{"formula": "Ga2SbBi", "sg": "I-42d", "xc": "HSE", "atomic volume [Å3/atom]": 30}
{"formula": "Na4Be4AsP3", "sg": "Imm2", "xc": "HSE", "atomic volume [Å3/atom]": 17}
{"formula": "RuCuBi2O6", "sg": "R3", "case": "at p = 2 GPa", "xc": "GGA-PBEsol", "remark": "not the ground state", "a-axis lattice constant [angstrom]": 5.614, "density [g/cc]": 9.286, "mean nearest-neighbour (NN) spacing [angstrom]": 2.055, "d_min(Ru–first shell) [angstrom]": 1.965, "longest Ru–neighbour distance in the first coordination sphere [angstrom]": 1.993, "volumetric strain [%]": -7.222}
{"formula": "SrNiAuCd", "sg": "R3m", "case": "biaxial ε∥ = +4.5%, (11-20) plane", "xc": "DFT-LDA", "atomic volume [Å3/atom]": 23}
{"formula": "calcite (CaCO3)", "case": "at p = 8 GPa", "lab value": "CaCO3 (R-3c) at ambient pressure: refractive index = 1.63 (average, white pigment)", "xc": "HSE06+BSE", "EB of the lowest-lying direct exciton [eV]": 2.975, "energy of the lowest optically active exciton [eV]": 6.038, "refractive index at 589 nm including excitonic effects": 1.744}
{"formula": "15R-SiC", "case": "+0.8% axial strain in the [11-20] direction", "lab value": "unstrained SiC (P3m1): volume = 10.34 Å³/atom (diffraction)", "xc": "r²SCAN", "atomic volume [Å3/atom]": 10}
{"formula": "TiNi4Cu", "sg": "F-43m", "xc": "GGA-PBEsol", "polycrystalline longitudinal sound velocity [km/s]": 6.426, "vt (polycrystal) [km/s]": 3.519, "Debye temperature (elastic) [K]": 517.7}
{"formula": "MgNiPd2", "sg": "P4/mmm", "xc": "MS1", "atomic volume [Å3/atom]": 14}
{"formula": "InZnAs2", "sg": "P2/m", "xc": "GGA-PBEsol", "electronic DOS in a window of about ±0.2 eV centered on the Fermi energy [states/eV per atom]": 0.377, "⟨vF⟩ [10⁵ m/s]": 8.413, "Drude ħω_p (rms average over x, y and z) [eV]": 6.773, "⟨ρλ⟩ (orientational average) [10⁻¹⁶ Ω m²]": 11.22}
{"formula": "CsKNaAu3Bi2", "sg": "R3m", "xc": "AM05", "formation energy [eV/atom]": -0.3}
{"formula": "Zr3SSeTe4", "sg": "P3m1", "case": "biaxial ε∥ = +2%, (0001) plane", "xc": "r²SCAN+rVV10", "electronic DOS in a window of about ±0.2 eV centered on the Fermi energy [states/eV per atom]": 0.118, "E(ε) − E(0) [meV per atom]": 6.574, "mean in-plane stress (negative in compression) [GPa]": 1.938}
{"formula": "Mg2C", "sg": "Fm-3m", "case": "+2.25% biaxial strain in the (110) plane", "xc": "DFT-LDA", "E(ε) − E(0) [meV per atom]": 9.172, "mean in-plane stress (negative in compression) [GPa]": 4.873}